AlZn2Sr4Si5 (P-6m2), point defect Hg_Zn, 1 out of 6 by DFT-r2SCAN (remark: doubtful: the cells may differ in a second way, such as a distortion that only some of them made, so their differences needn't come from the stated change) → substitutional energy 0.2 eV
Al6Ni6Pt2RuCo (Imm2) by DFT-r2SCAN → V/N 12 Å³ per atom
Co3Si (P63/mmc), point defect Mo_Si, 1 out of 6 by DFT-r2SCAN (remark: doubtful: a missing or small moment may come from starting with too little spin, or none) → DOS near E_F (about ±0.4 eV) 1.066 states/eV per atom
LaAuSi (P63mc) by DFT-PBEsol → unit-cell parameter a 4.336 Å, c 8.330 Å
IrSbP (P21/c) by DFT-PBEsol → electron band mass 0.48 m_0
AgYbSe2 (P212121), point defect Pb_Ag, 1 out of 8 by DFT-r2SCAN (remark: doubtful: two programs disagree under PBEsol) → DOS near E_F (about ±0.4 eV) 2.968 states/eV per atom
Pt2Se3 (C2/m), neutral point defect Se_i, 30-site supercell, μ_Se at the Se-rich limit by PET-OMat-S (machine-learned potential) (remark: doubtful: it includes the strain energy of another functional's geometry) → E_f 2.7 eV
BiSn4Te5 (110) (I4/m), slab thickness = 14.1 Å by DFT-r2SCAN → surface energy per unit area 0.2 J/m2
PbMg7Ge4 (Imm2), middle dopant–dopant configuration by DFT-PBEsol (remark: doubtful: the cells may differ in a second way, such as a distortion that only some of them made, so their differences needn't come from the stated change) → pair interaction energy E_int (negative values indicate attraction) -0.484 eV
RuGeSi (P4/nmm) by DFT-r2SCAN → V/N 15 Å³ per atom
CdZnSSe (Pmm2), neutral Zn vacancy (site 3 of 3), 24-atom cell by PBEsol+D3(BJ) → calculated maximum gap around the Fermi energy 1.079 eV, calculated energy of the lowest unoccupied state relative to the highest occupied state 0.000 eV; vs lab value: Cd0.5Zn0.5S0.5Se0.5 (wurtzite, P63mc): band gap = 2.43 eV (film, 300 K, optical transmission)
ordered GaSe0.75S0.25 (C2/m), 2D sheet, 2-layer slab by DFT (LDA) → m_h* (harmonic average over directions) 2.330 m_0